DFT results

formula; space group; case; functional; result; observed
TlCsF3; Fm-3m; -; GLLB-SC; hole effective mass m_h* harmonically averaged over directions 1.011 m_0; -
θ-dinickel silicide; -; 10 GPa; vdW-DF-cx; volume per atom 10.3 Å³ per atom; Ni2Si (P63/mmc) at ambient pressure: volume = 10.51 Å³/atom (diffraction)
Zn2SSe; P3m1; +2% biaxial strain in the (0001) plane; PBE; "a 4.024 Å; cell length c 19.16 Å; volumetric mass density 4.483 g/cm³; average distance from each atom to its closest neighbor 2.408 Å; minimum distance from Zn to its nearest neighbors 2.356 Å; longest Zn–X distance (X = first-shell neighbor) 2.486 Å"; -
Pb3Si5; Amm2; +1.2% shear deformation between [001] and [010]; r²SCAN; "density of states N(E) averaged over approximately E_F ± 0.2 eV 0.178 states/eV per atom; strain energy per atom 0.365 meV atom⁻¹; τ 0.358 GPa"; -
Cu8Ag2TaY; R3m; biaxial ε_∥ = +2%, (0001) plane; PBE; volume per atom 14.9 Å³ per atom; -
rock-salt CaSe; Fm-3m; -; PBEsol; CBM effective mass 0.37 m_0; -
MoMnN; I-4m2; -; MACE-MPA-0 (machine-learned potential); "c44 79.64 GPa; Poisson's ratio (Voigt–Reuss–Hill average) 0.246; longitudinal sound velocity v_l (polycrystalline) 5.920 km/s; polycrystalline transverse sound velocity 3.438 km/s; θ_D from the mean sound velocity 506.2 K"; -
Nb4Te3; R-3m; -; r2SCAN+rVV10; ΔE_f 0.06 eV atom⁻¹; -
MoW2Si6; C222; -; MACE-MPA-0 (machine-learned potential); ΔE_f -0.35 eV atom⁻¹; -
WSnS2Se2; Cm; -; r²SCAN; density of states N(E) averaged over approximately E_F ± 0.2 eV 0.227 states/eV per atom; -
cobalt aluminide; Pmm2; relaxed from Pm; PBEsol; magnetization M 0.40 μB/atom; -
TaSbO5; I4mm; at 1.5 GPa; PBE; ΔV/V_0 -1.279 %; -